DFT results

1. N4O4Ta3V (Cm, monoclinic), -3% uniaxial strain along [010]: r2SCAN a-axis lattice constant 13.00 angstrom, unit-cell parameter b 3.740 angstrom, c-axis lattice parameter 6.639 angstrom, volumetric mass density 7.695 g/cm3, nearest-neighbor distance averaged over all atoms 1.882 angstrom, shortest Ta nearest-neighbour distance 1.867 angstrom
2. AuTe2Cl (Cmcm), at 1.5 GPa: PBE a-axis lattice constant 4.088 angstrom, unit-cell parameter b 12.13 angstrom, c-axis lattice parameter 8.699 angstrom, volumetric mass density 7.505 g/cm3, nearest-neighbor distance averaged over all atoms 2.801 angstrom; vs experiment: AuTe2Cl (Cmcm): a = 4.02, b = 11.867, c = 8.773 Å (diffraction, on the paper's own axes)
3. wurtzite BeO, +1.5% uniaxial strain along [0001]: PBEsol a-axis lattice constant 2.690 angstrom, c-axis lattice parameter 4.443 angstrom, volumetric mass density 2.983 g/cm3, nearest-neighbor distance averaged over all atoms 1.648 angstrom, shortest Be nearest-neighbour distance 1.648 angstrom, maximum distance from Be to its first-shell neighbors 1.671 angstrom; vs experiment: unstrained BeO (P63mc): a = 2.698 Å, density 3 g/cm³ (fiber)
4. F6K2MgNi (P4/mmm, tetragonal): PBE+U a-axis lattice constant 4.055 angstrom, c-axis lattice parameter 8.104 angstrom
5. CN2Ta3 (Amm2, orthorhombic): PBEsol a-axis lattice constant 5.821 angstrom, unit-cell parameter b 8.996 angstrom, c-axis lattice parameter 5.250 angstrom, volumetric mass density 14.08 g/cm3, nearest-neighbor distance averaged over all atoms 2.081 angstrom, shortest N nearest-neighbour distance 2.034 angstrom
6. Fe8Hf6Si7V8 (Fm-3m, cubic): PBE a-axis lattice constant 11.81 angstrom
7. In2N3Sc (Cmc21, orthorhombic): r2SCAN a-axis lattice constant 10.63 angstrom, unit-cell parameter b 6.130 angstrom, c-axis lattice parameter 5.614 angstrom, volumetric mass density 5.751 g/cm3, nearest-neighbor distance averaged over all atoms 2.123 angstrom, shortest In nearest-neighbour distance 2.163 angstrom
8. S4SeTeZn6 (R3, rhombohedral): PBEsol a-axis lattice constant 6.749 angstrom, c-axis lattice parameter 19.20 angstrom, volumetric mass density 4.782 g/cm3, nearest-neighbor distance averaged over all atoms 2.354 angstrom
9. CdTe5Zn4 (I-4m2, tetragonal), +0.5% uniaxial strain along [001]: LDA a-axis lattice constant 4.291 angstrom, c-axis lattice parameter 30.70 angstrom, volumetric mass density 5.945 g/cm3, nearest-neighbor distance averaged over all atoms 2.623 angstrom, shortest Te nearest-neighbour distance 2.605 angstrom, maximum distance from Te to its first-shell neighbors 2.759 angstrom
10. Pt2CuAl (P4/mmm), +1.2% uniaxial strain along [001]: PBEsol a-axis lattice constant 3.926 angstrom, c-axis lattice parameter 3.542 angstrom, volumetric mass density 14.62 g/cm3, nearest-neighbor distance averaged over all atoms 2.644 angstrom, shortest Cu nearest-neighbour distance 2.644 angstrom, maximum distance from Cu to its first-shell neighbors 2.776 angstrom
11. BaO6SrTi2 (I4mm, tetragonal), +1.2% biaxial strain in the (001) plane: r2SCAN a-axis lattice constant 5.655 angstrom, c-axis lattice parameter 7.884 angstrom, volumetric mass density 5.488 g/cm3, nearest-neighbor distance averaged over all atoms 2.115 angstrom, shortest O nearest-neighbour distance 1.898 angstrom, maximum distance from O to its first-shell neighbors 2.044 angstrom
12. sinoite (N2OSi2), -1.2% biaxial strain in the (001) plane: PBEsol a-axis lattice constant 8.824 angstrom, unit-cell parameter b 5.455 angstrom, c-axis lattice parameter 4.879 angstrom, volumetric mass density 2.834 g/cm3, nearest-neighbor distance averaged over all atoms 1.666 angstrom, shortest Si nearest-neighbour distance 1.628 angstrom; vs experiment: N2OSi2 (Cmc21): a = 8.891, b = 5.478, c = 4.83 Å (diffraction, on the paper's own axes); unstrained N2OSi2 (sinoite, Cmc21): density 2.84 g/cm³
13. Se4VW (Cmmm, orthorhombic): PBE a-axis lattice constant 8.608 angstrom, unit-cell parameter b 8.762 angstrom, c-axis lattice parameter 3.394 angstrom, volumetric mass density 7.145 g/cm3, nearest-neighbor distance averaged over all atoms 2.483 angstrom
14. Ca3La3Sn2 (Pmmm): PBEsol a-axis lattice constant 4.906 angstrom, unit-cell parameter b 4.964 angstrom, c-axis lattice parameter 10.07 angstrom, volumetric mass density 5.242 g/cm3, nearest-neighbor distance averaged over all atoms 3.475 angstrom, shortest La nearest-neighbour distance 3.455 angstrom
15. HfZrVTe6 (P3m1), +3% uniaxial strain along [1-100]: PBE+D3(BJ) a-axis lattice constant 3.869 angstrom, c-axis lattice parameter 19.14 angstrom, volumetric mass density 7.412 g/cm3, nearest-neighbor distance averaged over all atoms 2.815 angstrom, shortest Hf nearest-neighbour distance 2.856 angstrom, maximum distance from Hf to its first-shell neighbors 2.877 angstrom
16. KLaHf2O6 (I-42m), +3% uniaxial strain along [001]: PBEsol a-axis lattice constant 5.639 angstrom, c-axis lattice parameter 8.572 angstrom, volumetric mass density 7.687 g/cm3, nearest-neighbor distance averaged over all atoms 2.192 angstrom, shortest K nearest-neighbour distance 2.802 angstrom, maximum distance from K to its first-shell neighbors 3.542 angstrom
17. ScPb2NbO6 (Amm2), -2% biaxial strain in the (100) plane: PBE a-axis lattice constant 8.223 angstrom, unit-cell parameter b 5.772 angstrom, c-axis lattice parameter 5.903 angstrom, volumetric mass density 7.684 g/cm3, nearest-neighbor distance averaged over all atoms 2.044 angstrom, shortest Pb nearest-neighbour distance 2.421 angstrom
18. cubic Laves phase Zn2Zr: PBEsol a-axis lattice constant 7.275 angstrom, volumetric mass density 7.659 g/cm3, nearest-neighbor distance averaged over all atoms 2.720 angstrom; vs experiment: a = 7.396 Å (C15 Cu2Mg type), density 7.16 g/cm³ (cubic)
19. C4Nb3Zr3 (P3m1, trigonal), at 5 GPa: r2SCAN a-axis lattice constant 3.228 angstrom, volumetric mass density 7.025 g/cm3, nearest-neighbor distance averaged over all atoms 2.207 angstrom, Zr-site bond distance averaged over the first neighbor shell 2.288 angstrom
20. GeSn (P3m1, trigonal), -2.4% biaxial strain in the (0001) plane: PBEsol a-axis lattice constant 4.205 angstrom, c-axis lattice parameter 14.44 angstrom, volumetric mass density 5.748 g/cm3, nearest-neighbor distance averaged over all atoms 2.587 angstrom, shortest Sn nearest-neighbour distance 2.604 angstrom, maximum distance from Sn to its first-shell neighbors 2.792 angstrom
21. Cs3LuCl3Br3 (R3m), at 0.5 GPa: PBEsol a-axis lattice constant 8.186 angstrom, c-axis lattice parameter 20.69 angstrom, volumetric mass density 3.816 g/cm3, nearest-neighbor distance averaged over all atoms 2.868 angstrom, shortest Br nearest-neighbour distance 2.710 angstrom, maximum distance from Br to its first-shell neighbors 2.710 angstrom
22. Cd3Pt3Sn2 (Pm, monoclinic): PBEsol a-axis lattice constant 5.711 angstrom, volumetric mass density 12.55 g/cm3, nearest-neighbor distance averaged over all atoms 2.711 angstrom, β angle of the conventional unit cell 92.51 degrees, shortest Sn nearest-neighbour distance 2.637 angstrom
23. BiS6Sb3, atomically thin sheet, +1% uniaxial strain in its plane, at right angles to a shortest lattice vector: PBE a-axis lattice constant 3.862 angstrom, unit-cell parameter b 20.63 angstrom, nearest-neighbor distance averaged over all atoms 2.515 angstrom, thickness between the outermost atoms 6.051 angstrom, shortest Sb nearest-neighbour distance 2.438 angstrom, maximum distance from Sb to its first-shell neighbors 2.888 angstrom
24. Ta7Mn6Si8 (P2/m): PBE a-axis lattice constant 9.966 angstrom, unit-cell parameter b 3.464 angstrom, c-axis lattice parameter 9.972 angstrom, β angle of the conventional unit cell 119.9 degrees
25. Ba4BiAsSb2O12 (I4/mmm): PBEsol a-axis lattice constant 5.904 angstrom, c-axis lattice parameter 16.90 angstrom, volumetric mass density 7.152 g/cm3, nearest-neighbor distance averaged over all atoms 2.184 angstrom, shortest Ba nearest-neighbour distance 2.944 angstrom, maximum distance from Ba to its first-shell neighbors 3.003 angstrom
26. LiNaNb2O6 (R32, rhombohedral): PBE a-axis lattice constant 5.399 angstrom, c-axis lattice parameter 13.75 angstrom, volumetric mass density 4.474 g/cm3, nearest-neighbor distance averaged over all atoms 2.037 angstrom
27. AsFe2LaN (Cmcm, orthorhombic), +1% biaxial strain in the (100) plane: PBEsol a-axis lattice constant 3.795 angstrom, unit-cell parameter b 10.80 angstrom, c-axis lattice parameter 6.895 angstrom, volumetric mass density 7.977 g/cm3, nearest-neighbor distance averaged over all atoms 2.070 angstrom, shortest As nearest-neighbour distance 2.431 angstrom; vs experiment: AsFe2LaN (Cmcm): a = 3.799, b = 11.115, c = 7.187 Å (300 K, powder X-ray diffraction, on the paper's own axes)
28. Au3BiCu3Sn5 (P3m1, trigonal), +1.6% biaxial strain in the (0001) plane: r2SCAN a-axis lattice constant 4.366 angstrom, c-axis lattice parameter 15.79 angstrom, volumetric mass density 10.09 g/cm3, nearest-neighbor distance averaged over all atoms 2.698 angstrom, shortest Bi nearest-neighbour distance 2.823 angstrom, maximum distance from Bi to its first-shell neighbors 2.823 angstrom
29. CSi2O6 (C222), at 12 GPa: PBE a-axis lattice constant 4.749 angstrom, unit-cell parameter b 8.016 angstrom, c-axis lattice parameter 5.213 angstrom, volumetric mass density 2.748 g/cm3, nearest-neighbor distance averaged over all atoms 1.467 angstrom
30. GeNi3PdSi3 (Pm, monoclinic): r2SCAN a-axis lattice constant 5.299 angstrom, unit-cell parameter b 3.378 angstrom, c-axis lattice parameter 5.809 angstrom, volumetric mass density 7.016 g/cm3, nearest-neighbor distance averaged over all atoms 2.308 angstrom, β angle of the conventional unit cell 90.44 degrees
31. AlAsBSb (P3m1, trigonal), at 4 GPa: PBEsol a-axis lattice constant 3.758 angstrom, c-axis lattice parameter 25.58 angstrom, volumetric mass density 4.979 g/cm3, nearest-neighbor distance averaged over all atoms 2.281 angstrom
32. O2SnZn (P4mm, tetragonal): rev-vdW-DF2 a-axis lattice constant 3.882 angstrom, c-axis lattice parameter 4.577 angstrom, volumetric mass density 5.202 g/cm3, nearest-neighbor distance averaged over all atoms 2.072 angstrom, shortest Zn nearest-neighbour distance 2.017 angstrom, maximum distance from Zn to its first-shell neighbors 2.017 angstrom